Computed values

GFN1-xTB (tight binding) gives WMo3S8 in P-6m2 (+1% biaxial strain in the (0001) plane) (remark: doubtful: it relaxed to a cell whose proportions differ from the given one's by over 8%) a computed Eg^dir of 0.785 eV.

DFT-r2SCAN gives YScAlN3 in Imm2, No. 44 (+1.2% uniaxial strain along [001]) a computed Eg^dir of 1.501 eV.

DFT-PBEsol predicts that Ba2InPO6 in P4/mmm, No. 123 (on the lattice of Ba2InVO6) has a computed Eg^dir of 1.338 eV.

r2SCAN+rVV10 gives corundum-type Mg4Ta2O9 (+2.4% biaxial strain in the (11-20) plane) a computed Eg^dir of 4.762 eV.

DFT-PBE predicts that La2ScGaO6 in P4/mmm, No. 123 has a computed Eg^dir of 2.939 eV.

DFT-PBE gives Li3Bi in P63/mmc, No. 194 a computed Eg^dir of 0.921 eV.

DFT-PBEsol gives monoclinic ZrO2 a computed Eg^dir of 3.645 eV. As measured, it has a smallest direct gap of 5.3 eV (monoclinic, electron energy loss spectroscopy).

r2SCAN+D3(BJ) gives ordered AlSe0.5S0.5 in P-6m2, No. 187 (-2.4% biaxial strain in the (0001) plane) a computed Eg^dir of 2.752 eV.

DFT (LDA) predicts that β-InGaO3 has a computed Eg^dir of 1.340 eV. Experimentally, InGaO3 (C2/m) has a band gap of 3.3 eV (β-Ga2O3 type, approximate).

PBEsol+D3(BJ) gives ordered GaSe0.5S0.5 in R3m, No. 160 a computed Eg^dir of 1.170 eV.

HSEsol predicts that ordered Sn0.125Si0.875C in P3m1, No. 156 (+1.2% biaxial strain in the (0001) plane) has a computed Eg^dir of 3.499 eV.

HSEsol gives ThO2 in Pnma a computed Eg^dir of 4.962 eV. Measurements on ThO2 (fluorite (cubic), Fm-3m) find a band gap of 5.4 eV (single crystal, spectroscopic ellipsometry).

PBE0@PBE predicts that Na3BrI2 in P-3m1, No. 164 (+3% biaxial strain in the (0001) plane) has a computed Eg^dir of 5.079 eV.

DFT-HSE06 predicts that GeSi2C3 in P3m1, No. 156 has a computed Eg^dir of 4.277 eV.

DFT-r2SCAN predicts that MgCoGeO4 in Imma has a computed Eg^dir of 1.673 eV.

DFT-r2SCAN predicts that Sn6Pb2SSe5Te2 in Pm has a computed Eg^dir of 1.112 eV.

DFT-PBE gives Ga2AlN3 in P3m1, No. 156 (+2.4% biaxial strain in the (10-10) plane) a computed Eg^dir of 1.784 eV. Experiment gives Ga2AlN3 (alloy, P63mc) a band gap of 4.09 eV (film, photoluminescence peak).

DFT-PBE gives Ba2Ti2O5S in Pmm2, No. 25 a computed Eg^dir of 1.754 eV.

HSE06@PBE gives defect chalcopyrite ZnGa2Se4 (+2% biaxial strain in the (001) plane, other dimensions held) a computed Eg^dir of 2.326 eV. In the lab, unstrained ZnGa2Se4 (defect chalcopyrite, I-4) shows a band gap of 2.2 eV (298 K, approximate).

HSE06@PBE gives Rb2Sr2Cl3I3 in Pmmm, No. 47 a computed Eg^dir of 4.667 eV.

revTPSS predicts that BaMn2Sb2 in I4/mmm, No. 139 (remark: doubtful: the gap is so narrow that the bands may be crossed or inverted) has a computed Eg^dir of 0.221 eV. In the lab, it shows a band gap of 0.41 eV (tetragonal ThCr2Si2-type, four-probe electrical resistivity).

AM05 gives Rb12IClBr10 in C2/m, No. 12 a computed Eg^dir of 3.926 eV.

DFT-r2SCAN predicts that LiAgTa2O6 in R3, No. 146 has a computed Eg^dir of 2.695 eV.

PBEsol0 gives Sc2AlN3 in P-3m1, No. 164 (-1.6% uniaxial strain along [0001]) a computed Eg^dir of 3.641 eV.

PBE+D3(BJ) gives alpha-BeCl2 in Ibam a computed Eg^dir of 6.810 eV.

DFT (LDA) gives ordered Mg0.5Zn0.5O in R-3m, No. 166 a computed Eg^dir of 2.758 eV. In experiments on Mg0.5Zn0.5O (alloy, P63mc), the band gap is 4.5 eV (film).

DFT-r2SCAN predicts that SrAl2HfO6 in Imm2, No. 44 has a computed Eg^dir of 4.578 eV.

DFT-HSE06 gives Ba3ZrHf2O9 in P4/mmm, No. 123 a computed Eg^dir of 5.116 eV.

HSE06@PBE gives Cs2CdSe2O6 in R-3m, No. 166 (+1.5% biaxial strain in the (10-10) plane, other dimensions held) a computed Eg^dir of 5.606 eV.

r2SCANh predicts that Na3PaF8 in I4/mmm, No. 139 (+2.4% uniaxial strain along [001], other dimensions held) has a computed Eg^dir of 6.040 eV.

mBJ predicts that Cs2RbBiF6 in Fm-3m, No. 225 has a computed Eg^dir of 6.498 eV.

DFT-PBEsol predicts that MgCd2ZnS4 in P3m1, No. 156 (+1.5% biaxial strain in the (0001) plane) has a computed Eg^dir of 1.530 eV.